Simulation summary

When MoIr (space group I41/amd) (no spin) is calculated with DFT-r2SCAN, the formation enthalpy is -0.18 eV atom⁻¹.
We ran r²SCAN+rVV10 on trigonal NiZnAsBr (space group P-3m1, No. 164) and found that its formation enthalpy is -0.39 eV atom⁻¹.
We ran DFT-r2SCAN on monoclinic Nb5Fe4Pd (space group C2/m, No. 12) and found that its bulk modulus K is 179 GPa.
We ran DFT-r2SCAN on triclinic SrBS3 (space group P-1, No. 2) (nonmagnetic calculation) and found that its D_calc is 2.57 g/cc and its cohesion energy is 4.59 eV atom⁻¹.
We ran a study of an altermagnet's splitting in HSE06 (with r²SCAN's k-mesh correction) on MnAlOsO6 (space group P-421m) (remark: from a coarse k-mesh) and found that its average altermagnetic splitting ⟨ΔE⟩ from HSE06 is 0.058 eV.
When orthorhombic Mn2Pd (space group Cmcm, No. 63) is calculated with DFT-r2SCAN, the bulk modulus K is 111 GPa.
We ran r²SCAN+U on LiNiO2 (space group I41/a) and found that its cell volume per atom is 8.4 Å^3/atom.
We ran a test of r²SCAN+rVV10's magnetic order (no splitting calculated) on Ag2TaXeF11 (space group P1) and found that its average altermagnetic splitting ⟨ΔE⟩ from HSE06 is 0.000 eV.
When TiMn2Rh (space group P4/mmm) is calculated with DFT-r2SCAN, the maximum magnetic moment on an individual atom is 3.75 μ_B, the magnetic polarization J is 0.31 T and the Fermi-level spin polarization magnitude is 11 %.
When tetragonal SrCu2O2 (space group I41/amd, No. 141) (nonmagnetic calculation) is calculated with DFT-r2SCAN, the formation enthalpy is -1.52 eV atom⁻¹.
We ran r²SCAN+rVV10 on IrSbTe4 (space group P21/m) and found that its D_calc is 7.31 g/cc, its E_hull (compound itself excluded from the hull) is 147 meV per atom, its cohesion energy is 3.50 eV atom⁻¹ and its electronic DOS g(EF) is 0.07 per eV per atom.
We ran r²SCAN+U on monoclinic Fe2W3O12 (space group Pc, No. 7) and found that its net magnetic moment μ is 0.00 Bohr magnetons per atom.
When the (111) surface of V2Fe4BeSi (space group P4/mmm) (no spin) is calculated with DFT-r2SCAN, the surface energy γ is 3.63 J/m^2.
When monoclinic InMoO6 (space group C2/m, No. 12) is calculated with r²SCAN+rVV10 (remark: the magnetic order is undecided), the maximum magnetic moment on an individual atom is 0.57 μ_B, the magnetic polarization J is 0.05 T and the magnetic energy difference ΔE = E_other − EFM (lowest-energy other order) is -7 meV per magnetic atom.
When CoPd4Ga3 (space group Pbam) is calculated with DFT-r2SCAN, the maximum magnetic moment on an individual atom is 1.70 μ_B, the magnetic polarization J is 0.00 T, the Fermi-level spin polarization magnitude is 0.00 % and the magnetic energy difference ΔE = E_other − EFM (lowest-energy other order) is -22 meV per magnetic atom.
When monoclinic LaGaO2 (space group P21, No. 4) is calculated with DFT-r2SCAN, the cell volume per atom is 17.0 Å^3/atom.
We ran DFT-r2SCAN on trigonal Hf2Ti2VMn6Si (space group P-3m1, No. 164) and found that its cell volume per atom is 14.7 Å^3/atom.
We ran r²SCAN+U on CaTiP2O6 (space group P1) and found that its D_calc is 3.02 g/cc and its E_hull (compound itself excluded from the hull) is 223 meV per atom.
We ran DFT-r2SCAN on rhombohedral ScTi3Co3Pd9 (space group R-3m, No. 166) and found that its D_calc is 9.59 g/cc, its E_hull (compound itself excluded from the hull) is 60 meV per atom, its cohesion energy is 4.87 eV atom⁻¹ and its electronic DOS g(EF) is 0.35 per eV per atom.
When triclinic Sb2SiSe7 (space group P-1, No. 2) is calculated with r²SCAN+rVV10, the D_calc is 4.36 g/cc, the E_hull (compound itself excluded from the hull) is 75 meV per atom and the cohesion energy is 3.15 eV atom⁻¹.
In the lab, CaTiO3 (orthorhombic perovskite, Pnma) shows a smallest direct gap of 3.5 eV (Gamma-Gamma, approximate). When CaTiO3 (space group R3c) is calculated with DFT-HSE06, the calculated Eg^dir is 4.49 eV.
When a trigonal BaMgO2(02-21) slab (space group P3121, No. 152) is calculated with DFT-r2SCAN, the surface energy γ is 1.10 J/m^2.
We ran DFT-r2SCAN on a hexagonal FeNi3(0001) slab (space group P63/mmc, No. 194) and found that its surface energy γ is 2.24 J/m^2.
We ran DFT-r2SCAN on Ba2Y2S5 (space group P21/m) and found that its calculated Eg^dir is 1.89 eV.
When CsLiMgH4 (space group R3m) is calculated with DFT-r2SCAN, the D_calc is 2.66 g/cc, the E_hull (compound itself excluded from the hull) is 27 meV per atom and the cohesion energy is 2.25 eV atom⁻¹.
When NaCaCuCl4 (space group P4122) is calculated with DFT-r2SCAN, the net magnetic moment μ is 0.00 Bohr magnetons per atom.
When triclinic CaFe6O10 (space group P-1, No. 2) is calculated with r²SCAN+U, the modulus of elasticity in shear is 54 GPa and the Young's modulus is 144 GPa.
When hexagonal Cu2AgIn3 (space group P6/mmm, No. 191) is calculated with DFT-r2SCAN, the cell volume per atom is 20.0 Å^3/atom.
We ran DFT-r2SCAN on monoclinic Ba3LaCuAs4 (space group Cm, No. 8) and found that its D_calc is 5.53 g/cc, its E_hull (compound itself excluded from the hull) is 232 meV per atom and its cohesion energy is 3.88 eV atom⁻¹.
As measured, RbFeO2 (Pbca) has a volume of 16.86 Å³/atom (298 K, diffraction). We ran r²SCAN+U on orthorhombic RbFeO2 (space group P212121, No. 19) and found that its cell volume per atom is 16.9 Å^3/atom.
When monoclinic Cs2Ag2BeAs2 (space group C2/m, No. 12) is calculated with DFT-r2SCAN, the cell volume per atom is 36.3 Å^3/atom.
When NaCoTaO4 (space group P21/c) is calculated with r²SCAN+U, the net magnetic moment μ is 0.00 Bohr magnetons per atom.